Calculated properties

| formula | space group | method | remark | result | lab value |
|---|---|---|---|---|---|
| Sr2Mg2Cu | C2/c, #15 | r²SCAN | - | volume 31 A^3/atom | - |
| Al2GeTe4 | I-4, #82 | r2SCAN+rVV10 | - | minimum Al–Te interatomic distance 2.63 Å; minimum Ge–Te interatomic distance 2.90 Å | - |
| C12H8FN3 | P-1, #2 | r2SCAN+rVV10 | - | hole mass 7° off the (010) normal 7.5 m0; hole effective mass at 29° from [11−1] 17 m0; hole effective mass at 8° from [101] 30 m0 | - |
| La8IrCu2 | C2/m | r²SCAN | - | V_zz at the Cu nucleus -3.89 ×10²¹ V/m²; EFG asymmetry (Cu) 0.07; Cu quadrupolar coupling constant C_Q (absolute value) 20.7 MHz; highest-frequency Cu NQR line 10.3 MHz | - |
| Bi2CuSnS5 | Cmc21, #36 | r²SCAN | - | Sn 5s-band center vs. E_F (occupied states) -6.55 eV; Sn 5p orbital occupancy per atom 1.8; S 3p orbital occupancy per atom 4.7; S 3p-band center vs. E_F (occupied states) -3.59 eV | - |
| V2FeB2 | P4/mbm | r²SCAN | metallic, and in good metals electrons carry most of the heat | ratio of bulk to shear moduli (K/G) 1.30; longitudinal elastic wave velocity (v_l) 9.14 km/s; sound velocity v_T (shear mode) 5.64 km/s; mean acoustic wave velocity 6.22 km/s; Debye characteristic temperature 878 K; κ_ph,min 2.6 W m-1 K-1 | - |
| Rb2NiMnBr6 | Fm-3m | r2SCAN+U+rVV10 | - | net magnetic moment μ 0.3 μB per atom | - |
| LaCoRuGe2 | I-4m2 | r²SCAN | - | La 5d orbital occupancy per atom 2.1; La 5d-band center vs. E_F (occupied states) -2.80 eV; La 4f orbital occupancy per atom 0.2; La 4f-band center vs. E_F (occupied states) -1.92 eV; Co 3d orbital occupancy per atom 8.0; Co 3d-band center vs. E_F (occupied states) -1.59 eV | - |
| Ti6CuAl | P-6m2, #187 | r²SCAN | - | V_zz at the Cu nucleus 0.84 ×10²¹ V/m²; EFG asymmetry (Cu) 0.08; Cu quadrupolar coupling constant C_Q (absolute value) 4.45 MHz; highest-frequency Cu NQR line 2.23 MHz; V_zz at the Al nucleus -0.29 ×10²¹ V/m²; EFG asymmetry (Al) 0.65 | - |
| AuIn5Te8 | C2, #5 | r2SCAN+rVV10 | - | ratio of bulk to shear moduli (K/G) 1.99; longitudinal elastic wave velocity (v_l) 2.85 km/s; sound velocity v_T (shear mode) 1.56 km/s; mean acoustic wave velocity 1.74 km/s; Debye characteristic temperature 159 K; κ_ph,min 0.31 W m-1 K-1 | - |
| Cs2Sr2SbP | P4mm | r2SCAN+rVV10 | - | m_e* 0.29 m0 | - |
| AgCuVO4 | I-4 | r2SCAN+U | - | AFM ordering temperature (T_N) 57 K; magnetic ordering temperature in the mean-field approximation 73 K; Weiss temperature θ_W -59 K; spin-wave bandwidth 43 meV; maximum spin-wave velocity 16 km/s | AgCuVO4 (Pnma): Néel temperature 2.5 K (for Cu, roughly, of the Cu moments, by heat capacity, on a polycrystal) |
| Hf3Nb2Ga3 | P63/mcm, #193 | r²SCAN | metallic, and in good metals electrons carry most of the heat | ratio of bulk to shear moduli (K/G) 1.61; longitudinal elastic wave velocity (v_l) 5.05 km/s; sound velocity v_T (shear mode) 2.95 km/s; mean acoustic wave velocity 3.27 km/s; Debye characteristic temperature 369 K; κ_ph,min 0.88 W m-1 K-1 | - |
| SiTeI | C2/m, #12 | r2SCAN+rVV10 shifted to the HSE06 gap | - | refractive index n (λ → ∞) 2.57; ε_∞ 6.60; index of refraction at 589 nm 2.87; long-wavelength refractive-index anisotropy 0.354; birefringence Δn at 589 nm 0.480; photon energy hν at the 1 per micron onset of direct absorption 1.96 eV | - |
| LaYCu | I4mm, #107 | r²SCAN | - | elastic shear modulus 21.7 GPa; E 56.4 GPa; Poisson's ratio 0.30; mass density 5.90 g/cm^3; bulk modulus 46.2 GPa; universal anisotropic index 0.20 | - |
| Y4SiSe2S | P2/m | r²SCAN | - | mean Bader atomic volume of yttrium 15.9 Å³; mean Bader atomic volume of silicon 33.0 Å³; mean Bader atomic volume of selenium 32.2 Å³; mean Bader atomic volume of sulfur 28.4 Å³ | - |